compound; symmetry; system; measured; theory; remark; result
TaWCN; Pmm2; -; -; DFT-r2SCAN; -; V/N 10.6 Å3/atom
Cs7LiPb8; Pa-3; -; -; r²SCAN+rVV10; -; magnetic moment per atom 0.00 μB per atom
ScZr4Os5(100) surface; C2/m, no. 12; -; -; DFT-r2SCAN; -; E_vac − E_F 3.26 eV
Na3YSi6O15; C2/m, no. 12; -; -; DFT-r2SCAN; -; "calculated density 2.82 g/cm³; energy relative to the most stable decomposition products -10 meV/atom; cohesive energy 6.10 eV/atom"
La17Sc15O48; P-1; -; -; DFT-r2SCAN; -; "high-frequency dielectric constant ε_∞ 4.61; wavenumber of the lowest optical phonon at the Γ point 48 cm^-1; frequency of the highest optical mode at the Γ point (LO–TO splitting included) 670 cm^-1; mean wavenumber of the polar vibrational modes 132 cm^-1"
Cs2Hg2ZnTe4; Ibam, no. 72; -; -; r²SCAN+rVV10; -; bulk modulus B_0 22 GPa
Li7Sr3Mg3O3F13; P4/nmm; -; -; r²SCAN, harmonic; -; "frequency of the lowest-lying optic mode at the Brillouin-zone centre (r²SCAN, imaginary taken as negative) 30 cm^-1; r2SCAN frequency of the highest-lying Γ phonon before the LO-TO correction 669 cm^-1; r2SCAN minimum phonon frequency ω_min over cell-doubling modes (< 0 if imaginary) 15 cm^-1; r2SCAN imaginary soft-mode frequency (most negative value, 0 if none) 0 cm^-1; maximum phonon wavenumber at the r2SCAN level 737 cm^-1; r2SCAN phonon frequency averaged over all modes 304 cm^-1"
Mg4VO5; P-3m1; -; -; r²SCAN+U; -; "shear modulus 126 GPa; Young's modulus E 303 GPa"
TiV3O; P4/mmm, no. 123; -; -; DFT-PBEsol; -; "calculated density 6.10 g/cm³; energy relative to the most stable decomposition products -7 meV/atom; density of states at the Fermi level 0.60 per eV per atom"
ZrSn2O6; Cmmm, no. 65; -; -; DFT-HSE06; -; calculated band gap E_g 3.56 eV
beta-tantalum; P4_2/mnm, no. 136; -; -; DFT-r2SCAN; -; magnetic moment per atom 0.00 μB per atom
Chevrel-phase lanthanum molybdenum sulfide; -; -; -; DFT-r2SCAN; -; "calculated density 5.71 g/cm³; energy relative to the most stable decomposition products -62 meV/atom; cohesive energy 5.21 eV/atom; density of states at the Fermi level 0.46 per eV per atom"
Mo2AsTe4; R-3m; -; -; r²SCAN+rVV10; -; formation energy -0.26 eV/atom
Cs2Rb8Cr11Te16; P1, no. 1; -; -; DFT-r2SCAN; -; bulk modulus B_0 16 GPa
Bi2Nb3Te5; I-43m, no. 217; temperature: 300; -; r²SCAN+rVV10; -; "maximum directional lattice thermal conductivity at 300 K from the Boltzmann transport equation with r2SCAN 6.99 W m⁻¹ K⁻¹; four-phonon scattering rate of heat-carrying phonons normalized to their total rate at 300 K (Boltzmann equation, r2SCAN functional) 1.3 %; thermal-conductivity-weighted median phonon mean free path at 300 K from r2SCAN BTE calculations 116.9 nm; κ_ph,a (300 K, r2SCAN BTE) 6.99 W m⁻¹ K⁻¹; b-axis κ_l at T = 300 K obtained by solving the BTE with the r²SCAN functional 6.99 W m⁻¹ K⁻¹; phonon thermal conductivity along the c axis at 300 K from r2SCAN Boltzmann transport calculations 6.99 W m⁻¹ K⁻¹"
HfTaNb2C2N2; I4/mmm, no. 139; -; -; DFT-r2SCAN; -; V/N 11.2 Å3/atom
Ba2YbAl2O6; R-3m, no. 166; -; -; DFT-r2SCAN; -; V/N 15.7 Å3/atom
CaCu2O3; Cmmm, no. 65; -; CaCu2O3 (orthorhombic pseudo-ladder, Pmmn): ordered moment 0.2 μB (single crystal, for Cu, neutron diffraction); HSEsol; -; "maximum on-site magnetic moment 0.66 μB; magnetic polarization J 0.00 T; lowest energy among non-FM spin configurations, referenced to FM -161 meV per magnetic atom"
Sr2HgAs2; Cmc2_1, no. 36; -; -; r²SCAN+rVV10; -; V/N 28.4 Å3/atom
ordered SnSb0.5As1.5(105) surface; Immm, no. 71; -; -; DFT (LDA); -; E_surf 0.54 J m⁻²
In4C6Te5; P3, no. 143; -; -; r²SCAN+rVV10; without spin-orbit coupling; calculated band gap E_g 0.06 eV
tetragonal thallium monoselenide; -; -; band gap 0.74 eV (298 K); DFT-HSE06; -; calculated band gap E_g 0.48 eV
FeAu2RhO4; R-3m, no. 166; -; -; r²SCAN+U; -; calculated density 10.15 g/cm³
HfTiNb4O8N4; C2/m; -; -; DFT-HSE06; -; calculated band gap E_g 3.17 eV